Simulation summary

[DFT-LDA] BeZnSe2 [P-4m2] (remark: without LO-TO splitting): highest optical phonon frequency at Γ = 526 1/cm
[rMS-RPBEl] ZrCuSiP [P4/nmm]: theoretical electronic band gap = 0.00 eV
[PET-MAD-S 1.6 (machine-learned potential)] IrAg2CuAl4 [P3m1]: volume = 15.7 Å³ per atom
[r2SCAN+SOC] geikielite (MgTiO3) [R-3]: volume = 10.2 Å³ per atom [measured: volume = 10.26 Å³/atom (diffraction)]
[r2SCAN+SOC] β-tungsten monoboride [Cmcm], -0.5% axial strain in the [001] direction: volume = 10.3 Å³ per atom [measured: unstrained WB (I41/amd): volume = 10.27 Å³/atom (diffraction)]
[r2SCAN meta-GGA] Be4ZrTi [Immm]: average DOS within approximately ±0.2 eV of the Fermi level = 0.503 states/eV per atom
[DFT (PBEsol)] Ge2Si2C [R3m] (remark: without LO-TO splitting): highest optical phonon frequency at Γ = 755 1/cm
[r2SCAN meta-GGA] Mg3Hf3Ni5Pd [Cmm2]: average DOS within approximately ±0.4 eV of the Fermi level = 0.583 states/eV per atom, max. Γ phonon freq. (computed cell) = 283.4 1/cm, energy of mixing ΔE_mix (reference states: MgHfPd2 and MgHfNi2, both in space group P4/mmm) = 3.231 meV/atom